Sr2MnOS3 (P2) by r²SCAN => average volume per atom 21.4 Å3/atom
W3Sn2 (Cmcm), no spin by r²SCAN => average volume per atom 20.6 Å3/atom
cubic InMoV₂ (Fm3̄m) by r²SCAN => average volume per atom 16.1 Å3/atom
cubic Ba₂O₆RhTa (Fm3̄m) by r²SCAN => average volume per atom 13.3 Å3/atom
orthorhombic AlH₄Li (Pban) by r²SCAN => average volume per atom 8.8 Å3/atom [observed: AlH4Li (P21/c): volume 11.47 Å³/atom (diffraction)]
orthorhombic Cr₂O₅ (Pmmn) by r²SCAN+U => average volume per atom 13.2 Å3/atom
triclinic CoCuO₂ (P1̄) by r²SCAN+U => average volume per atom 12.4 Å3/atom [observed: CoCuO2 (R-3m): volume 10.05 Å³/atom (diffraction)]
trigonal BaCu₃ (P3̄), no spin by r²SCAN => average volume per atom 23.6 Å3/atom
tetragonal InSb (P4₂/mnm), no spin by r²SCAN+rVV10 => average volume per atom 36.6 Å3/atom [observed: InSb (F-43m): volume 33.98 Å³/atom (diffraction)]
orthorhombic F₂NTa (Pmc2₁) by r²SCAN+rVV10 => average volume per atom 15.5 Å3/atom
orthorhombic MgN₃Re (Ama2) by r²SCAN => average volume per atom 19.4 Å3/atom
orthorhombic CoO (Cccm) by HSE => average volume per atom 11.1 Å3/atom [observed: CoO (Fm-3m): volume 9.71 Å³/atom (diffraction)]
triclinic BaMo₂O₆ (P1̄), no spin by r²SCAN => average volume per atom 14.6 Å3/atom
trigonal AgO₆ScTe₂ (P3̄m1) by r²SCAN => average volume per atom 18.2 Å3/atom
AuGaHfO3 (P21/c) by r²SCAN => average volume per atom 13.1 Å3/atom
Al2VO4 (Pmmn) by HSE => average volume per atom 9.5 Å3/atom
monoclinic F₆S₂Sb (P2₁/c) by r²SCAN+rVV10 => average volume per atom 15.6 Å3/atom
triclinic Au₂Ga₂O₄Si (P1̄), no spin by r²SCAN => average volume per atom 15.2 Å3/atom
tetragonal Bi₂Zn₃ (P4₂/nmc), no spin by r²SCAN+rVV10 => average volume per atom 26.2 Å3/atom
orthorhombic As₂Ga₃Sb (Cmc2₁) by r²SCAN+rVV10 => average volume per atom 24.3 Å3/atom
Mg2Al2Se5 (P-3m1) by r²SCAN+rVV10 => average volume per atom 23.1 Å3/atom
rocksalt MnO (Fm3̄m) by r²SCAN+U => average volume per atom 10.9 Å3/atom [observed: volume 10.98 Å³/atom (diffraction)]
triclinic F₂NbO₄V (P1̄), no spin by r²SCAN+rVV10 => average volume per atom 12.1 Å3/atom
triclinic MnO₆SrW (P1̄) by r²SCAN+U => average volume per atom 13.9 Å3/atom